DFT results

| crystal | symmetry | system | theory | remark | result | expt. |
|---|---|---|---|---|---|---|
| HfNbMoS6 | R3 | - | r2SCAN+SOC | not the ground state | net magnetic moment μ 0.28 μB per atom | - |
| PtZn | Pmmn | - | DFT (r2SCAN) | - | theoretical band gap Eg 0.00 eV | - |
| Ag2TcFCl5 | I4mm | - | SevenNet-0 (machine-learned potential) | doubtful: it relaxed to a cell whose proportions differ from the given one's by over 8%; without LO-TO splitting | maximum zone-center phonon frequency (no LO-TO splitting) 485 cm-1 | - |
| MnCo7 | Fm-3m | -1% (110) biaxial strain | SevenNet-l3i5 (machine-learned potential) | - | ΔE vs. the undeformed cell 2.466 meV/atom; average of the two in-plane principal stresses (tension taken as positive) -3.976 GPa | - |
| CI4 | I-42m | - | r2SCAN+D3(BJ) | doubtful | hole conductivity effective mass (directional harmonic mean) 1.252 m_0 | - |
| FrK2NbO4 | I-42m | +3% [110]/[001] shear strain | hybrid DFT (HSE06) | - | theoretical lowest direct bandgap 5.072 eV; hole conductivity effective mass (directional harmonic mean) 2.810 m_0; ΔE vs. the undeformed cell 0.776 meV/atom; shear stress 0.382 GPa | - |
| AuGeSb | F-43m | +3% uniaxial deformation along [110], cell otherwise fixed | hybrid DFT (HSE06) | - | N(E) within ~0.2 eV of EF 0.202 states/eV per atom; average band velocity magnitude at EF 8.932 10⁵ m/s | - |
| CuCoSe2 | P-4m2 | - | rVV10 | not the ground state | bulk modulus B 31 GPa | - |
| rock-salt InN | - | - | PET-OMAD-S (machine-learned potential) | without LO-TO splitting | maximum zone-center phonon frequency (no LO-TO splitting) 296 cm-1 | InN (F-43m): highest zone-centre phonon = 457 cm⁻¹ (film, Raman scattering) |
| Ag2GeSSe2 | Cmc21 | - | DFT (PBEsol) | - | heat of formation -0.17 eV per atom | - |
| Ca2CuGa3Al4 | P-4m2 | - | hybrid DFT (HSE06) | without LO-TO splitting | maximum zone-center phonon frequency (no LO-TO splitting) 341 cm-1 | - |
| C2N4O4S3 | C2/c | - | r2SCAN+rVV10 | - | cell volume per atom 14.6 Å^3/atom | volume = 15.61 Å³/atom (293 K, diffraction) |
| WCo4 | I4/m | - | DFT (PBEsol) | - | N(E) within ~0.2 eV of EF 1.252 states/eV per atom; spin polarization near EF -21.01 %; largest local spin magnetic moment μ_spin 0.938 Bohr magnetons | - |
| Ir3AgCu4 | Cm | +0.5% (001) biaxial strain | DFT (r2SCAN) | - | N(E) within ~0.2 eV of EF 1.014 states/eV per atom; ΔE vs. the undeformed cell 0.591 meV/atom; average of the two in-plane principal stresses (tension taken as positive) 1.350 GPa | - |
| C2I6Se | P21/m | at 3 GPa | HSE06+D3(BJ) | - | theoretical band gap Eg 0.38 eV | - |
| Ta7Fe | Im-3m | - | hybrid DFT (HSE06) | - | heat of formation 0.18 eV per atom | - |